According to evGW0 from r2SCAN, BaBe2N2 (barium beryllium nitride) in I4/mcm has a least direct gap by evGW0 of 2.94 eV.
According to evGW0 from r2SCAN, Ca3Al2P4 (calcium aluminum phosphide) in C2/c has a least direct gap by evGW0 of 2.47 eV.
According to evGW0 from r2SCAN, scheelite-type BaMoO4 in I41/a has a least direct gap by evGW0 of 6.96 eV. In experiments on BaMoO4 (I41/a), the optical gap is 4.43 eV (at an unstated temperature, by optical absorption, on a single crystal).
According to evGW0 from r2SCAN, K3Mg2Cl7 in I4/mmm has a least direct gap by evGW0 of 9.01 eV.